Computed values

| formula | space group | system | experiment | theory | remark | result |
|---|---|---|---|---|---|---|
| Mn$_{3}$SnN | R-3m, rhombohedral | - | - | DFT (PBE) | - | unit-cell parameter a 5.556 Å; lattice parameter c 7.071 Å; ρ$_{calc}$ 7.840 g/cm^3; mean nearest-neighbor separation 2.148 Å |
| MgCdZnO$_{3}$ | P3m1, trigonal | - | - | MACE-MPA-0 (machine-learned potential) | - | softest optical mode frequency at q = 0 (negative if unstable) 58.90 cm-1 |
| Hg$_{2}$SSe | P3m1, trigonal | - | - | DFT (PBEsol) | - | softest optical mode frequency at q = 0 (negative if unstable) 21.05 cm-1 |
| YScSi$_{2}$O$_{7}$ | C2, monoclinic | - | - | DFT (PBEsol) | - | total (electronic + ionic) dielectric constant 10 |
| LiPtAl$_{2}$ | Fm-3m, cubic | - | - | WC | - | softest optical mode frequency at q = 0 (negative if unstable) 192.1 cm-1 |
| AgAsS$_{2}$ | R-3m, rhombohedral | - | - | MACE-MPA-0 (machine-learned potential) | without LO-TO splitting | maximum zone-center phonon frequency (no LO-TO splitting) 253 cm-1 |
| SrMnNO$_{2}$ | P4/mmm, tetragonal | - | - | AM05 | - | DOS within ~0.2 eV of E$_{F}$ 0.327 states/eV per atom; spin polarization near the Fermi level 39.36 %; largest local magnetic moment (spin contribution) 1.908 μB |
| full-Heusler NbFe2Al | Fm-3m | - | - | DFT (PBEsol) | - | mean atomic volume 13 Å³/atom |
| Cd$_{5}$HgZn$_{2}$Se$_{8}$ | P3m1, trigonal | uniaxial strain ∥ [0001]: -1% | - | PBE+D3(BJ) | - | calculated direct gap E$_{g}$,dir 0.354 eV |
| W$_{2}$Se$_{3}$Te | - | free-standing 2D crystal | - | DFT (r2SCAN) | doubtful | VBM depth below vacuum 5.4 eV |
| Ge$_{2}$BiSbTe$_{5}$ | Cm, monoclinic | - | - | DFT (r2SCAN) | doubtful: the gap is so narrow that the bands may be crossed or inverted | calculated direct gap E$_{g}$,dir 0.321 eV |
| Zr$_{2}$CrN | P6$_{3}$/mmc, hexagonal | - | - | MACE-MPA-0 (machine-learned potential) | - | B$_{0}$ 73 GPa |
| B1 scandium antimonide | - | - | volume = 24.87 Å³/atom (diffraction) | DFT (PBE) | - | mean atomic volume 25 Å³/atom |
| Al2Ga3N3P2 | R3m | - | - | rev-vdW-DF2 | - | ρ$_{calc}$ 4.121 g/cm^3; mean nearest-neighbor separation 2.013 Å; unit-cell parameter a 3.454 Å; lattice parameter c 42.96 Å; average distance from the P site to its first coordination shell 2.256 Å |
| MnFeGe | P6$_{3}$/mmc, hexagonal | +0.5% (0001) biaxial strain | - | DFT (PBEsol) | - | lattice strain perpendicular to the (0001) planes -0.234 % |
| periclase (magnesium oxide) | - | - | shear modulus = 131 GPa, Young's modulus = 310 GPa (ceramic, typical value), C11 = 297.08 GPa (single crystal, 298 K), C12 = 92 GPa (cubic, single crystal, 298 K), C44 = 154.6 GPa (single crystal, 298 K) | DFT (PBE) | - | modulus of rigidity (Hill average) 119.9 GPa; Young's modulus E in the Hill approximation 285.0 GPa; elastic modulus C$_{11}$ 275.1 GPa; elastic modulus C$_{12}$ 91.10 GPa; elastic modulus C$_{44}$ 143.2 GPa |
| VNiSi | F-43m, cubic | +2.25% shear, axes [001] and [110] | - | DFT (PBEsol) | - | DOS within ~0.2 eV of E$_{F}$ 1.322 states/eV per atom; average electron speed at the Fermi level 1.447 10⁵ m/s; spin polarization near the Fermi level 77.55 %; largest local magnetic moment (spin contribution) 0.742 μB; elastic strain energy 1.929 meV atom⁻¹; shear stress 2.082 GPa |
| FeCoNi | I4mm, tetragonal | - | FeCoNi (alloy, Fm-3m): Young's modulus = 174 GPa (isotropic average from single-crystal sound velocities); FeCoNi (fcc, Fm-3m): shear modulus = 62.1 GPa | EAM (force field) | - | modulus of rigidity (Hill average) 56.62 GPa; Young's modulus E in the Hill approximation 151.4 GPa; elastic modulus C$_{11}$ 265.8 GPa; elastic modulus C$_{12}$ 59.79 GPa; elastic modulus C$_{13}$ 142.8 GPa; elastic modulus C$_{33}$ 175.1 GPa |
| RuRhAl$_{2}$ | Fm-3m, cubic | - | - | DFT (PBE) | - | enthalpy of formation -0.9 eV atom⁻¹ |
| SrLaGaO$_{4}$ (strontium lanthanum gallate) | I4mm, tetragonal | -1.5% (110) biaxial strain | - | HSE06@PBE | - | calculated bandgap energy 5.2 eV |
| Zr2SSe2Te | - | sheet, +2% biaxial strain in its plane | - | DFT (r2SCAN) | - | electron affinity 5.1 eV |
| In$_{2}$AlP$_{3}$ | P3m1, trigonal | - | - | DFT (PBE) | - | calculated direct gap E$_{g}$,dir 1.149 eV |
| TlBiS$_{2}$ (thallium bismuth sulfide) | R-3m, rhombohedral | under 1 GPa pressure | TlBiS2 (R-3m) at ambient pressure: band gap = 0.4 eV | PBE0@PBE | - | calculated bandgap energy 1.3 eV |
| Ba$_{2}$CdB$_{6}$O$_{12}$ | R-3, rhombohedral | - | - | DFT (PBE) | - | electron effective mass m* 0.59 m0 |
| matlockite (PbFCl) | - | - | band gap = 5.2 eV (single crystal, reflection spectroscopy) | HSE06@PBE | - | calculated bandgap energy 4.4 eV |
| Ti$_{5}$C$_{2}$N$_{3}$ | R-3m, rhombohedral | -2% (0001) biaxial strain | - | MACE-MPA-0 (machine-learned potential) | - | mean atomic volume 10 Å³/atom |
| WMoS$_{4}$ | P-6m2, hexagonal | -3% (0001) biaxial strain | - | PBE+D3(BJ) | - | harmonic mean of the directional hole effective masses 0.838 m0; elastic strain energy 31.02 meV atom⁻¹; mean in-plane stress σ$_{∥}$ (positive = tensile) -9.864 GPa |
| GePbCSn | P3m1 | - | - | rev-vdW-DF2 | - | unit-cell parameter a 3.638 Å; lattice parameter c 16.14 Å; ρ$_{calc}$ 7.368 g/cm^3; mean nearest-neighbor separation 2.454 Å |
| Ge$_{4}$SnS$_{3}$Te$_{2}$ | I4mm, tetragonal | - | - | TPSS | doubtful: it includes the strain energy of another functional's geometry | enthalpy of formation -0.2 eV atom⁻¹ |
| TiSiO$_{4}$ (titanium orthosilicate) | F-43m, cubic | - | - | DFT (r2SCAN) | - | mean atomic volume 21 Å³/atom |
| PtNiSi | F-43m, cubic | - | - | DFT (PBE) | - | enthalpy of formation -0.2 eV atom⁻¹ |
| Ge$_{3}$Si$_{3}$N$_{8}$ | C2, monoclinic | - | - | MACE-MPA-0 (machine-learned potential) | without LO-TO splitting | maximum zone-center phonon frequency (no LO-TO splitting) 890 cm-1 |